| Crystal | Symmetry | System | expt. | Theory | Calculated electronic band gap [eV] |
|---|---|---|---|---|---|
| MnP-type WP | Pnma | - | band gap 0 eV (a metal, no gap) | r²SCAN | 0.00 |
| gallium(III) sulfide (Ga2S3) | Cm, monoclinic | -0.8% uniaxial strain along [001] | unstrained Ga2S3 (monoclinic, Cc): band gap 3.05 eV (single crystal, 300 K, thermoreflectance) | GLLB-SC | 3.00 |
| ordered WSe1.25S0.75 | Cm, monoclinic | -0.75% uniaxial strain along [010] | - | GFN1-xTB (tight binding) | 1.86 |
| Ge4SiC3 | Pmm2 | at 2 GPa | - | evGW0@r2SCAN | 0.35 |
| SrFe2S6 | P-31m, trigonal | - | - | MN12-SX | 0.00 |
| tetragonal TiIr | - | +1.6% uniaxial strain along [110], other dimensions held | unstrained TiIr (phase not stated): band gap 0 eV (a metal, no gap) | HSE | 0.00 |
| KTlCdHfS4 | I222, orthorhombic | - | - | HSE | 3.67 |
| AgCd2GaSe4 | Cm | - | AgCd2GaSe4 (Pmn21): band gap 1.7 eV (293 K, optical absorption edge) | mTASK | 0.79 |
| Ca4SbBr5 | C2/m | +3% uniaxial strain along [010], other dimensions held | - | HSE | 2.40 |
| RhAgNiAl5 | P3m1, trigonal | at 6 GPa | - | LDA+SOC | 0.00 |
| Y3Ni3Cd2N2 | R-3m, rhombohedral | - | - | HSE | 0.00 |
| Sn4Cd4SeSTe6 | P-1, triclinic | - | - | WC | 0.00 |
| SbNSe | P2_1/c, monoclinic | +2% biaxial strain in the (001) plane, other dimensions held | - | HSE06+D3(BJ) | 1.66 |
| Cs5AuO2Se | P4/mmm, tetragonal | - | - | B1WC | 2.43 |
| ordered In0.5Al0.5Te | I4/mcm, tetragonal | started as I4/mcm | - | r²SCAN | 0.16 |
| NiWP2 | P63/mmc | - | - | r²SCAN | 0.00 |
| PtNiGe2 | Pm, monoclinic | +2.4% biaxial strain in the (100) plane | - | GGA-PBEsol | 0.00 |
| Ta5WCo6 | Immm, orthorhombic | on the lattice of Ta5WMo6 | - | r2SCAN+rVV10 | 0.00 |
| AuAs3O8 | C2/m | - | - | r²SCAN | 0.95 |
| Sc2Ga4AlInO12 | C2, monoclinic | +1% uniaxial strain along [100] | - | DD-r2SCANH | 5.55 |
| Pt6Cu3AlIn2 | C2/m | - | - | HSE | 0.00 |
| LiCu3 | Pm-3m, cubic | on the lattice of AuCu3 | - | rev-vdW-DF2 | 0.00 |
| AcCd2BiO6 | R3, rhombohedral | R3 order with 71% unlike pairs | - | r²SCAN | 1.21 |
| BaAsTe2F | C2/m, monoclinic | - | - | HSE06+D3(BJ) | 0.40 |